Calculated properties

Task: estimate the hybrid DFT (HSE06) result for indium metal (R-3m, rhombohedral).
Answer: mean atomic volume 33.0 Å³ per atom
In the lab, In (I4/mmm) shows a volume of 26.02 Å³/atom (diffraction).

Q: What does PBE0 give for BaCa2SeO6 (R-3, rhombohedral) (-2% biaxial strain parallel to (0001))?
A: The mean atomic volume is 13.7 Å³ per atom.

Q: What does HSE06+D3 give for PdS2Cl6 (P-1, triclinic) (1 GPa)?
A: The mean atomic volume is 24.8 Å³ per atom.

Q: What does PET-MAD-S 1.6 (machine-learned potential) give for Pb2CdSe2Te (P-3m1, trigonal)?
A: The mean atomic volume is 28.9 Å³ per atom.